Q: What does DFT-r2SCAN give for trigonal Cs$_6$OS$_2$ in P-3m1?
A: The lowest ω$_{opt}$(Γ) (< 0 if imaginary) is -29.00 cm⁻¹, the direction-averaged optical dielectric constant is 3.832, the orientationally averaged refractive index in the long-wavelength limit is 1.958 and the optical anisotropy Δn (n$_e$ − n$_o$) is 0.011.

Q: What does DFT-PBEsol give for tetragonal Y$_3$Au$_2$Ga in P4/mmm (+0.75% [100] uniaxial strain)?
A: The volume per atom is 22.3 Å3/atom.

Q: What does r2SCAN+D3(BJ) give for skippenite (Bi$_2$Se$_2$Te) in R-3m?
A: The volume per atom is 30.8 Å3/atom.
Experiment gives Bi2Se2Te (R-3m) a volume of 29.43 Å³/atom (diffraction).

Task: estimate the PET-MAD-S 1.6 (machine-learned potential) result for cubic ScAlF$_6$ in Fm-3m.
Answer: Voigt–Reuss–Hill shear modulus 55.01 GPa, Young's modulus (Voigt–Reuss–Hill average) 141.3 GPa, single-crystal elastic constant C11 279.2 GPa, single-crystal elastic constant C12 24.38 GPa, single-crystal elastic constant C44 28.84 GPa and Poisson's ratio ν$_H$ in the Hill approximation 0.284

Task: estimate the DFT (LDA) result for La2CdCu in Amm2.
Answer: volume per atom 25.1 Å3/atom

Task: estimate the DFT-PBEsol result for monoclinic MgHg$_2$BeZn$_2$S$_6$ in Cm.
Answer: bulk modulus B$_0$ 69 GPa

Q: What does r2SCAN+SOC give for tetragonal Nb$_2$Mn in I4/mcm?
A: The electronic DOS in a window of about ±0.2 eV centered on the Fermi energy is 1.038 states/eV per atom, the maximum spin magnetic moment on a single atom is 2.247 μ_B and the largest magnitude of the atomic orbital moment μ$_L$ is 0.011 μ_B.

Q: What does DFT-HSE06 give for cubic MgCdAg$_2$ in Fm-3m?
A: The electronic DOS in a window of about ±0.2 eV centered on the Fermi energy is 0.234 states/eV per atom and the mean Fermi speed is 15.43 10⁵ m/s.

Task: estimate the r2SCAN+D3(BJ) result for trigonal SnMo$_3$S$_2$Se$_6$ in P3m1.
Answer: formation enthalpy -0.57 eV per atom

Q: What does TASK give for monoclinic Cs$_3$At$_2$IBr$_3$Cl$_3$ in Cm (remark: doubtful)?
A: The CBM effective mass is 3.29 m_e.

Q: What does PET-OMat-S (machine-learned potential) give for Mg2Sc2MoWO8 in C2/m (+0.75% uniaxial strain along [010]) (remark: not the ground state; doubtful: it relaxed to a cell whose proportions differ from the given one's by over 8%)?
A: The volume per atom is 12.6 Å3/atom.

Q: What does DFT-PBEsol give for K2SrO2 in P-3m1 (remark: doubtful)?
A: The calculated minimum direct band gap is 0.527 eV.

Q: What does r2SCAN+D3(BJ) give for tetragonal Ti$_3$HfCN$_3$ in I4mm?
A: The formation enthalpy is -1.79 eV per atom.

Task: estimate the DFT-PBEsol result for rhombohedral MgHfO$_3$ in R-3.
Answer: Voigt–Reuss–Hill shear modulus 77.33 GPa, Young's modulus (Voigt–Reuss–Hill average) 198.9 GPa, single-crystal elastic constant C11 295.7 GPa, single-crystal elastic constant C12 135.5 GPa and single-crystal elastic constant C13 82.00 GPa

Task: estimate the DFT-PBEsol result for orthorhombic Ta$_2$HfW$_5$ in Pmm2.
Answer: electronic DOS in a window of about ±0.2 eV centered on the Fermi energy 0.882 states/eV per atom, Voigt–Reuss–Hill shear modulus 78.77 GPa, Young's modulus (Voigt–Reuss–Hill average) 214.1 GPa, Poisson's ratio ν$_H$ in the Hill approximation 0.359, polycrystalline longitudinal sound velocity 4.467 km/s and S-wave velocity of the polycrystalline material 2.096 km/s

Task: estimate the DFT-r2SCAN result for TaNb3AsBi3 in Pmm2.
Answer: a-axis length 3.689 Å, lattice parameter b 3.724 Å, length of lattice vector c 12.62 Å, crystal density 11.13 g/cm³, nearest-neighbor distance averaged over all atoms 2.781 Å and smallest first-neighbour distance of tantalum 2.844 Å